First-principles data

Zr2Co2Ni (Immm), ε_biax = -0.8% in the (001) plane; MACE-MPA-0 (machine-learned potential); atomic volume: 15.2 Å³ per atom
LaLuO3 (P3m1); r2SCAN; atomic volume: 14.6 Å³ per atom
CI2Se4 (Pna21); PET-OMat-S+D3(BJ) (machine-learned potential) (remark: doubtful: it relaxed to a cell whose proportions differ from the given one's by over 8%); atomic volume: 29.3 Å³ per atom
B2AsBi (R3m), +1% axial strain in the [11-20] direction; PBEsol; atomic volume: 16.9 Å³ per atom
Ga7N2As3Sb2 (R3m), P = 0.5 GPa; PET-OMAD-S (machine-learned potential); atomic volume: 20.6 Å³ per atom
Pb2ZrO6 (P-3m1); r2SCAN; atomic volume: 12.1 Å³ per atom
CoPtAl2 (P21), +1.5% uniaxial strain along [100]; PET-OMat-S (machine-learned potential); atomic volume: 13.6 Å³ per atom
CaAg2Si2 (I4/mmm); SevenNet-0 (machine-learned potential); atomic volume: 19.5 Å³ per atom
C20H16Cl4Cu4N4 (P-1); HSE06+D3(BJ); atomic volume: 11.3 Å³ per atom; vs expt.: volume 11.92 Å³/atom (293 K, diffraction)
NaGaTe2 (P-4m2); vdW-DF-C09; atomic volume: 34.1 Å³ per atom
K2CuC2O6 (Fdd2), P = 6 GPa; r²SCAN+D3(BJ); atomic volume: 12.0 Å³ per atom; vs expt.: K2CuC2O6 (Fdd2) at ambient pressure: volume 14.11 Å³/atom (diffraction)
Lu3Ta2N5O2 (I4/mmm); PBEsol; atomic volume: 12.9 Å³ per atom
Zn3SSeTe (Imm2), +1.5% axial strain in the [010] direction; r2SCAN; atomic volume: 23.6 Å³ per atom
Hf6MoSi (Pm-3); PET-OMAD-S (machine-learned potential); atomic volume: 19.4 Å³ per atom
RuCu2O5 (I4mm); r²SCAN+D3(BJ); atomic volume: 16.0 Å³ per atom
In2Ga2N3As (P3m1), -0.8% axial strain in the [0001] direction; PET-OMAD-S (machine-learned potential); atomic volume: 16.0 Å³ per atom
SnO (Pca21); rev-vdW-DF2; atomic volume: 19.5 Å³ per atom; vs expt.: SnO (P4/nmm): volume 17.48 Å³/atom (diffraction)
GeC (P3m1), ε_biax = -3% in the (0001) plane; GFN1-xTB (tight binding) (remark: doubtful: it relaxed to a cell whose proportions differ from the given one's by over 8%); atomic volume: 12.6 Å³ per atom
rock-salt MgTe, +1% axial strain in the [001] direction; HSE06; atomic volume: 26.1 Å³ per atom; vs expt.: unstrained MgTe (P63mc): volume 33.00 Å³/atom (diffraction)
Ni2Te (P63/mmc); PBEsol; atomic volume: 15.1 Å³ per atom
MgSc2Sn2 (P4/mbm); r2SCAN; atomic volume: 23.3 Å³ per atom
C6H6S6 (P21/c), P = 1.5 GPa; HSE06+D3; atomic volume: 12.6 Å³ per atom; vs expt.: C6H6S6 (P21/c) at ambient pressure: volume 14.51 Å³/atom (293 K, diffraction)
C5H5Cl3Ti (P21/m), P = 1.5 GPa; r²SCAN+D3(BJ)+SOC; atomic volume: 12.7 Å³ per atom; vs expt.: C5H5Cl3Ti (P21/m) at ambient pressure: volume 14.71 Å³/atom (296 K, diffraction)
TaV3Cu2 (P-1); PBEsol; atomic volume: 13.3 Å³ per atom
SnWMoS6 (P3m1); rev-vdW-DF2; atomic volume: 19.3 Å³ per atom
K9NTe3 (Pm-3m); PET-MAD-S 1.6 (machine-learned potential); atomic volume: 36.7 Å³ per atom
Ti2CrN3 (I4/mmm), ε_biax = -1.5% in the (001) plane; LAK; atomic volume: 9.4 Å³ per atom
UCoP2 (P4/nmm), +1% axial strain in the [001] direction; LDA (remark: doubtful); atomic volume: 14.7 Å³ per atom
In3Ag2Co2Sb3 (P3m1), at 2 GPa; PBEsol; atomic volume: 20.2 Å³ per atom
Hf2TaVCr8 (P-4m2); MACE-MPA-0 (machine-learned potential); atomic volume: 14.2 Å³ per atom
cubic CsPbCl3, ε_biax = +1% in the (001) plane; CHGNet 0.3.0 (machine-learned potential); atomic volume: 38.5 Å³ per atom; vs expt.: unstrained CsPbCl3 (Pm-3m): volume 35.22 Å³/atom (diffraction)
Sr2BiSbO6 (R-3), at 12 GPa; PBEsol; atomic volume: 13.6 Å³ per atom